DFT results

DFT-LDA run on Nb2V3Fe (space group No. 166) finished: DOS within ~0.2 eV of EF = 0.949 states/eV per atom
PBEsol+SOC run on Sr2Ni4Si3 (space group No. 119) (remark: doubtful) finished: DOS within ~0.2 eV of EF = 0.810 states/eV per atom
HSE06 hybrid DFT run on Co2Ga2Se5 (space group No. 164) finished: DOS within ~0.2 eV of EF = 0.117 states/eV per atom, DOS spin polarization near EF = 100 %, maximum local spin moment = 1.418 μB
vdW-DF run on BaCa2Ag2Ga2 (space group No. 166), fixed BaCa2Zn2Ga2 cell finished: DOS within ~0.2 eV of EF = 0.928 states/eV per atom
DFT-LDA run on Sc4RuCo (space group I422) finished: DOS within ~0.2 eV of EF = 1.107 states/eV per atom
MS-B86bl run on Hf4CO (space group No. 65) finished: DOS within ~0.2 eV of EF = 0.445 states/eV per atom
r2SCAN meta-GGA run on NiSiP2 (space group No. 115), -1% biaxial strain parallel to (001) finished: DOS within ~0.2 eV of EF = 0.358 states/eV per atom, average electron speed at the Fermi level = 5.246 10⁵ m/s, energy relative to the unstrained structure = 1.455 meV atom⁻¹, ⟨σ∥⟩ (tension positive) = -1.499 GPa
DFT (PBEsol) run on Ti3CrCN (space group No. 38), fixed Ti3MoCN cell finished: DOS within ~0.2 eV of EF = 0.524 states/eV per atom, DOS spin polarization near EF = -4.91 %, maximum local spin moment = 0.662 μB
LDA (VWN) run on L12 Fe3Ga finished: DOS within ~0.2 eV of EF = 0.638 states/eV per atom, average electron speed at the Fermi level = 2.552 10⁵ m/s, DOS spin polarization near EF = 4.23 %, maximum local spin moment = 2.265 μB [lab value: Fe3Ga (Fm-3m): ordered moment 1.7 μB (for Fe)]
TASK run on Tl2MgH4 (space group I4/mmm) finished: DOS within ~0.2 eV of EF = 0.015 states/eV per atom
PBEsol+SOC run on PuAsTe (space group No. 129) finished: DOS within ~0.2 eV of EF = 2.102 states/eV per atom, maximum local spin moment = 4.472 μB, maximum on-site orbital magnetic moment (absolute value) = 2.563 μB
DFT (PBEsol) run on Co5NiCu (space group No. 107) finished: DOS within ~0.2 eV of EF = 1.027 states/eV per atom, DOS spin polarization near EF = -69.10 %, maximum local spin moment = 1.677 μB